DFT results

formula & space group & case & method & average volume per atom [Å³/atom] & observed \\
\hline
AgCdSbS4 & #5 & I-4 site ordering & MACE-MPA-0 (machine-learned potential) & 27.9 & - \\
MoH3F3 & #160 & at p = 4 GPa & HSE06+D3 & 8.0 & - \\
LaCoNb2O7Br & #123 & (001) in-plane biaxial strain of +0.75% & PBEsol & 14.7 & - \\
Mg2ScWO6 & #146 & - & PBEsol & 10.8 & - \\
rock-salt GaTe & Fm-3m & - & LAK & 26.8 & GaTe (C2/m): volume 29.94 Å³/atom (diffraction) \\
SnPdTe3Se & #156 & (0001) in-plane biaxial strain of +0.75% & PBEsol & 25.6 & - \\
C5H4I2OS2 & #15 & - & r2SCAN+D3(BJ)-ATM & 16.3 & - \\
Pb7S5Se2 & #12 & - & MACE-MPA-0 (machine-learned potential) & 28.1 & - \\
Co5GaAl4 & #123 & - & PBEsol & 11.3 & - \\
eta2-AlCu & #12 & (001) in-plane biaxial strain of +1.5% & PET-OMat-S (machine-learned potential) & 14.3 & unstrained AlCu (C2/m): volume 14.03 Å³/atom (diffraction) \\
Cd4SSe2Te & #160 & - & PET-MAD-S 1.6 (machine-learned potential) & 29.4 & - \\
Ba4AsI5 & Immm & - & r2SCAN & 47.3 & - \\
NbW3Ni4Ge4 & #6 & (001) in-plane biaxial strain of -0.75% & PBEsol & 13.3 & - \\
cubic GeTe & - & at p = 8 GPa & WC & 23.2 & GeTe (Fm-3m) at ambient pressure: volume 26.81 Å³/atom (diffraction) \\
WCu7 & Fm-3m & - & rVV10 & 12.9 & - \\
ZrCrRh2 & Pmmm & - & PET-OMat-S (machine-learned potential) & 15.9 & - \\